Simulation summary

La2MgO6Si (R-3, no. 148), -3.6% biaxial strain in the (0001) plane
functional: DFT-HSE06
cell length a: 5.195 angstrom
unit-cell edge length c: 13.38 angstrom
crystallographic density Dx: 6.789 g cm⁻³
average distance from each atom to its closest neighbor: 1.932 angstrom
minimum first-shell distance around La: 2.493 angstrom
first-shell La bond distance (max.): 2.738 angstrom

CSn13 (Imm2, no. 44)
functional: PET-OMAD-S (machine-learned potential)
frequency of the lowest Γ-point optical mode (negative values denote imaginary frequencies): 24.01 cm⁻¹

Zr3O (R-3c), +1.5% uniaxial strain along [11-20]
functional: DFT-r2SCAN
cell length a: 5.652 angstrom
unit-cell edge length c: 15.53 angstrom
crystallographic density Dx: 6.649 g cm⁻³
average distance from each atom to its closest neighbor: 2.266 angstrom
minimum first-shell distance around O: 2.257 angstrom
first-shell O bond distance (max.): 2.288 angstrom
expt.: unstrained Zr3O (R-3c): a = 5.63, c = 15.592 Å (diffraction)

CoNb6Rh (Pm-3, no. 200)
functional: DFT-r2SCAN
volume per atom: 16.6 Å3/atom

IrV5 (Cmmm, no. 65), at 8 GPa
functional: DFT-r2SCAN
volume per atom: 12.9 Å3/atom

TaPdTe4 (Cm), +1% biaxial strain in the (100) plane
functional: DFT-HSE06
DOS near EF (about ±0.2 eV): 0.419 states/eV per atom

BrClFH3Si (Pnma, no. 62)
functional: HISS
CBM effective mass: 2.75 m₀

CuLa3S7Sn (P63, no. 173)
functional: DFT-r2SCAN
K0: 58 GPa

C6H4Br2O2S (Pc, no. 7), +2% biaxial strain in the (001) plane
functional: DFT (LDA)
theoretical energy band gap: 2.73 eV

ordered SrTe0.75S0.25 (Pm-3m, no. 221)
functional: PET-OMat-S (machine-learned potential)
formation energy: -1.78 eV/atom

CdLi5 (P-62m, no. 189)
functional: PET-MAD-S 1.6 (machine-learned potential)
K0: 19 GPa

wurtzite TeZn (P63mc, no. 186), -2.4% biaxial strain in the (10-10) plane, other dimensions held
functional: DFT-HSE06
theoretical minimum direct energy gap: 2.334 eV
direction-averaged hole mass mh (harmonic mean): 0.313 m₀
strain energy per atom: 13.18 meV atom⁻¹
direction-averaged in-plane stress σip (positive for tension): -3.052 GPa
expt.: TeZn (P63mc): band gap 2.3 eV (nanostructure, micro-photoluminescence of single nanowires at room temperature); unstrained TeZn (zincblende, F-43m): hole mass 0.65 m_e (300 K)